First-principles data

crystal	space group	method	remark	result	experiment
chromium indium tin selenide CrIn$_{31}$Sn$_{16}$Se$_{16}$	P2	r2SCAN+rVV10	-	shear modulus μ 17 GPa; modulus of elasticity 44 GPa	-
Ag11CuAl12Se12S12	P1	HSEsol	-	mean atomic volume 22.0 A^3/atom	-
lithium metagermanate	Cmc2$_1$	HSE06 hybrid DFT	-	calculated E$_g$ 5.71 eV	optical gap = 6.0 eV
Sc3InS6	I41/amd	r2SCAN meta-GGA	-	E$_{form}$ -1.83 eV atom⁻¹	-
A15 V3Au	Pm-3n	r2SCAN meta-GGA	-	mean atomic volume 14.6 A^3/atom	V3Au (Pm-3m): volume = 15.57 Å³/atom (diffraction)
RuTeSe	P213	r2SCAN meta-GGA	-	ρ 8.53 g cm⁻³; energy relative to competing phases 16 meV atom⁻¹; atomization energy per atom 4.14 eV atom⁻¹	-
lead cadmium zinc sulfide PbCd$_{12}$Zn$_3$S$_{16}$	I-43m	r2SCANh	-	mean atomic volume 24.6 A^3/atom	-
potassium copper thorium sulfide KCuThS$_3$	Cmcm	HSE06 hybrid DFT	another defect is cheaper	energy cost of the most favourable interchange of two atoms of different species 2.77 eV	-